DFT-r2SCAN run on Cu3(NH3)4Br4 (space group I4/m) finished: volume = 12.8 Å³/atom
DFT-r2SCAN run on Zr3Pt2Al (space group Fd-3m) (remark: the magnetic order is undecided) finished: magnetic moment = 0.23 Bohr magnetons per atom
DFT-HSE06 run on LaSb2O5N (space group Cm) finished: volume = 14.2 Å³/atom
DFT-PBE run on BaBeSiO4 (space group P6_3) finished: theoretical band gap = 4.85 eV
DFT-PBE run on CaMgPH (space group P4/nmm) finished: magnetic moment = 0.00 Bohr magnetons per atom
DFT-r2SCAN run on rock-salt MnO (space group Fm-3m) finished: compression modulus = 165 GPa; vs experiment: bulk modulus 142 GPa (manganosite, periclase group, adiabatic, from compression data, Birch-Murnaghan fit)
DFT-PBE run on FeB-type ZrGe finished: shear modulus G = 71 GPa, Young's modulus E = 179 GPa
DFT-r2SCAN run on Mn3Sn (space group Cmcm) (remark: the magnetic order is undecided) finished: highest magnetic moment on any atom = 3.85 μB, Js = 0.00 T, absolute spin polarisation at the Fermi level = 0.0 %, energy by which FM order is favored over the best competing order = -32 meV per magnetic atom; vs experiment: Mn3Sn (phase not stated): ordered moment 3 μB (for Mn, approximate, non-collinear 120 degree order)
HSEsol run on RbAuTe (space group Cmcm) finished: magnetic moment = 0.00 Bohr magnetons per atom
DFT-PBE run on Cs2CeF6 (space group P-3m1) finished: magnetic moment = 0.00 Bohr magnetons per atom
DFT-r2SCAN run on CoSi2 (space group I4_1/acd) finished: volume = 12.2 Å³/atom; vs experiment: CoSi2 (Fm-3m): volume 12.87 Å³/atom (diffraction)
r2SCAN+rVV10 run on TaNb4Se4 (space group I4/m) finished: volume = 18.7 Å³/atom